Crystal & Space group & lab value & Functional & Volume [Å³/atom] \\
\hline
LiLa$_2$RuO$_6$ & P2$_1$/c & volume 12.20 Å³/atom (diffraction) & DFT (PBE) & 12.6 \\
Rh2FeGa & Fm-3m & - & DFT (PBE) & 13.7 \\
strontium scandate (SrSc$_2$O$_4$) & Cmcm & - & r2SCAN+U & 12.6 \\
LiZnSbO$_4$ & Imma & - & r2SCAN+rVV10 & 10.8 \\
Fe$_2$RhSi & R-3m & - & DFT (r2SCAN) & 12.0 \\
CdCl2-type nickel(II) chloride & R-3m & volume 20.31 Å³/atom (diffraction) & r2SCAN+rVV10 & 19.6 \\
Ca$_2$Cu$_2$ZnSi$_3$ & Amm2 & - & DFT (r2SCAN) & 17.9 \\
Sr$_3$La$_2$W$_2$O$_{12}$ & R-3 & - & r2SCAN+rVV10 & 14.1 \\
Hg$_2$TeAt$_2$ & P3 & - & r2SCAN+rVV10 & 42.4 \\
Mn$_2$O(CN$_2$) & P-6m2 & - & DFT (r2SCAN) & 10.9 \\
Ba$_5$Nb$_4$S$_{15}$ & P6$_3$/mmc & - & HSEsol & 23.5 \\
Na2AuH3 & Immm & - & DFT (r2SCAN) & 13.7 \\
SrAgAs & P6$_3$/mmc & volume 24.55 Å³/atom (diffraction) & HSEsol & 24.1 \\
Tl$_2$SbAsO$_6$ & P-31c & - & DFT (r2SCAN) & 17.5 \\
sodium perrhenate (NaReO$_4$) & P4/nbm & - & DFT (r2SCAN) & 13.9 \\
Cu$_2$NiSn$_3$S$_8$ & R-3m & - & DFT (r2SCAN) & 19.6 \\